Simulation summary

tetragonal ThMgSn (space group I4/mmm) by r²SCAN → first-neighbor distance r(Mg–Sn) 3.07 Å, first-neighbor distance r(Th–Sn) 3.24 Å
cubic ZrIrSn (space group F-43m) by r²SCAN → mean atomic volume 21.5 Å3/atom; vs experiment: ZrIrSn (P-62m): volume 18.88 Å³/atom (diffraction)
Ba4HfS6 (space group R-3c) by r2SCAN+rVV10 → bulk modulus 50 GPa
cubic Y4PtIn (space group F-43m) by r²SCAN → electron count per formula unit in the interstitial region 0.13